DFT results

compound & symmetry & case & functional & remark & result & expt. \\
\hline
Sn3SeTe2 & P3m1 & P3m1 order with 33% unlike pairs & PBEsol & - & V/N 29.2 Å³ per atom & - \\
Ag$_4$CuNiSn$_2$ & Pm, monoclinic & ε_[100] = +1%, uniaxial & BLYP & doubtful: it relaxed to a cell whose proportions differ from the given one's by over 8% & V/N 19.5 Å³ per atom & - \\
HfMn$_2$Sb$_2$ & I4/mmm, tetragonal & - & HSE06 & - & V/N 21.5 Å³ per atom & - \\
Hg$_5$SnSe$_5$Te & Pmm2, orthorhombic & - & PET-OMAD-S (machine-learned potential) & - & V/N 31.0 Å³ per atom & - \\
Ir7Sn & Fm-3m & - & GFN1-xTB (tight binding) & - & V/N 14.9 Å³ per atom & - \\
Rh4CuAl5 & P4/mmm & - & rSCAN & - & N(E) within ~0.2 eV of E$_F$ 0.230 states/eV per atom & - \\
CoTiRhSe$_4$ & Cm, monoclinic & - & BEEF-vdW & - & N(E) within ~0.2 eV of E$_F$ 0.236 states/eV per atom; DOS spin polarization near E$_F$ -9.59 %; maximum atom-resolved spin moment 1.531 μB & - \\
Ba$_2$Ca$_2$Zn$_2$AsPBi$_2$ & Cm, monoclinic & at 1.5 GPa & HSE06 & - & maximum first-shell bond length around bismuth 2.760 angstrom; volume change -3.340 % & - \\
RbBaRhF$_6$ & F$\bar{4}$3m, cubic & - & PBEsol & - & bulk modulus B 41 GPa & - \\
Ta2IrNi8 & C2/m & +1.5% biaxial strain in the (001) plane, other dimensions held & PET-OMat-S (machine-learned potential) & - & strain energy 8.443 meV atom⁻¹; mean biaxial stress (tension positive) 7.044 GPa & - \\
MgAg2SnSe4 & I-42m & - & LDA & - & formation energy -0.40 eV atom⁻¹ & - \\
Ni$_5$Cu$_7$ & P3m1, trigonal & (0001) biaxial strain, ε = +2.4% & PBEsol & doubtful & strain energy 13.53 meV atom⁻¹ & - \\
Sc2In2GaN5 & R3m & at 10 GPa & PET-OMat-S (machine-learned potential) & - & V/N 11.2 Å³ per atom & - \\
ScMn$_2$ & Fd$\bar{3}$m, cubic & at the lattice parameters of ScOs$_2$ & PBEsol+SOC & - & magnetization M 0.36 Bohr magnetons per atom & - \\
Sc4PtPd2Zn & R-3m & - & HSE06 & - & formation energy -0.99 eV atom⁻¹ & - \\
IrPb & P6$_3$/mmc, hexagonal & - & HSE06 & - & N(E) within ~0.2 eV of E$_F$ 0.317 states/eV per atom; average Fermi velocity 9.186 10⁵ m/s & - \\
La$_2$Pt$_4$InPb$_3$ & P$\bar{4}$m2, tetragonal & - & PBEsol & - & V/N 23.5 Å³ per atom & - \\
C$_2$H$_6$Se$_6$ & P2$_1$/c, monoclinic & - & r²SCAN+D3(BJ)-ATM & - & formation energy 0.24 eV atom⁻¹ & - \\
Ga$_3$BP$_4$ & Amm2, orthorhombic & - & MACE-MPA-0 (machine-learned potential) & - & θ$_D$ from elastic constants 420.1 K & - \\
L10 FePt & P4/mmm, tetragonal & - & r²SCAN+SOC & - & N(E) within ~0.2 eV of E$_F$ 0.620 states/eV per atom; maximum atom-resolved spin moment 3.235 μB; maximum absolute site-resolved orbital moment m$_{orb}$ 0.064 μB & ordered moment 2.8 μB (for Fe, by neutron diffraction, on a bulk sample) \\
Pt$_2$Al & Pnma, orthorhombic & (010) biaxial strain, ε = +2.4% & r2SCAN & - & maximum first-shell bond length around aluminum 2.980 angstrom; perpendicular strain ε$_⊥$ along the (010) normal -2.643 % & - \\
KGdTe2 & R-3m & +0.5% uniaxial strain along [1-100] & r2SCAN & - & magnetization M 1.75 Bohr magnetons per atom & - \\
Ba2Pt & R-3m & - & PBEsol & doubtful & average distance from each atom to its closest neighbor 3.075 angstrom & - \\
Ba$_2$HfNbSe$_6$ & P4/mmm, tetragonal & - & r2SCAN & - & N(E) within ~0.2 eV of E$_F$ 0.300 states/eV per atom & - \\